Simulation summary

Formula; Symmetry; System; Theory; Result; experiment
Cs2TiW3O12; Cm, #8; -; DFT-HSE06; formation energy -2.38 eV/atom; -
Sr4Sb4I3; I4/mmm, #139; -; DFT-r2SCAN; "width of the hyperbolic range of photon energy 1.97 eV; chroma C* 30; lightness L* 73; redness a* 2; yellowness b* 30; least plasma energy over polarisations 0.04 eV"; -
BaSi2B2O8; Pnma, #62; -; DFT-r2SCAN; magnetic moment 0.00 μB/atom; -
CdB7N7; P-6, #174; -; r²SCAN+D4; magnetic moment 0.00 μB/atom; -
CsBS2; I4/mcm, #140; -; r²SCAN+rVV10; formation energy -0.97 eV/atom; -
ruthenium diphosphide (RuP2); Fm-3m, #225; -; DFT-r2SCAN; volume 14.9 Å³/atom; RuP2 (Pnnm): volume 14.42 Å³/atom (diffraction)
Lu2ZrSb2; P4/nmm; -; r²SCAN+rVV10; volume 25.6 Å³/atom; -
NiAlSi2; P3m1, #156; -; r²SCAN+rVV10; difference between the highest and the lowest plasma frequency 4.97 eV; -
BaPdO2; Cmcm, #63; -; DFT-HSE06; calculated band gap 2.32 eV; -
NaPbSeBr; P4/nmm, #129; -; DFT-r2SCAN; electronic permittivity by r2SCAN 8.29; -
Na3SrPd; Cmcm, #63; compare: mixture; BEEF-vdW; "formation energy in BEEF-vdW -0.247 eV per atom; spread of the formation energy over BEEF-vdW's ensemble 0.083 eV per atom; spread of the energy above the mixture of its competing phases 10 meV per atom; share of the ensemble in which it lies below the mixture of its competing phases 1 %"; -
potassium tetracyanopalladate(II) (K2Pd(CN)4); C2/m, #12; -; DFT-HSE06; formation energy -0.12 eV/atom; -
CsCaAlTe3; Cmcm, #63; -; r²SCAN+rVV10; "density 4.32 g/cm³; energy above competing phases 27 meV/atom; cohesive energy 3.66 eV/atom"; -
In4S5; Pm; element: In; PBEsol, harmonic; "frequency of the lowest optical phonon at the zone's centre by PBEsol (negative if imaginary) 44 cm⁻¹; highest phonon at Γ without the LO shift by PBEsol 351 cm⁻¹; lowest phonon among the waves that double the cell (negative if imaginary) by PBEsol -6 cm⁻¹; top of the phonon spectrum by PBEsol 364 cm⁻¹"; -
Rb3TbF6; P2_1/c, #14; -; DFT-r2SCAN; "density 4.20 g/cm³; energy above competing phases 18 meV/atom"; -
NdNi2As2; I4/mmm, #139; ISPIN = 1; DFT-r2SCAN; formation energy -0.87 eV/atom; -
Li4GeO4; Cmcm; -; G0W0 from r²SCAN (with r²SCAN's spin-orbit coupling added); "calculated least direct gap by G0W0 with spin-orbit coupling 7.69 eV; calculated excess of the least direct gap over the band gap by G0W0 with spin-orbit coupling 0.00 eV"; -
TaSi2P2; R3m, #160; -; DFT-r2SCAN; "density 5.17 g/cm³; cohesive energy 5.11 eV/atom; states at Fermi level 0.217 per eV per atom"; -
TiSnO4; Pnc2, #30; -; DFT-r2SCAN; "density 5.75 g/cm³; cohesive energy 5.79 eV/atom"; -
Cs2BaCdSb2; Pmc2_1, #26; temperature: 300; r²SCAN+rVV10; "share of the heat-carrying phonons' scattering that is by four-phonon collisions at 300 K by the Boltzmann equation in r2SCAN 10 %; free path beyond which half of the heat is carried at 300 K by the Boltzmann equation in r2SCAN 12.1 nm"; -
CsRh4P3; P4/mmm; -; DFT-r2SCAN; calculated band gap 0.00 eV; -
lithium scandate (LiScO2); I4_1/amd, #141; -; the Bethe-Salpeter equation (on r²SCAN's bands); "binding energy of the lowest singlet exciton by the Bethe-Salpeter equation 0.524 eV; separation of the first bright exciton from the lowest singlet 239 meV; height of the lowest singlet exciton above the lowest triplet 31.4 meV"; -
Rb2MgCdSb2; P-6m2, #187; -; an independent-particle absorption spectrum (r²SCAN+rVV10, shifted to HSE06's gap); "birefringence at 589 nm 0.736; refractive index at 589 nm 3.19; calculated height of the onset of absorption above the band gap 0.01 eV"; -
Rh2AlGe2; P-3m1, #164; -; DFT-r2SCAN; magnetic moment 0.00 μB/atom; -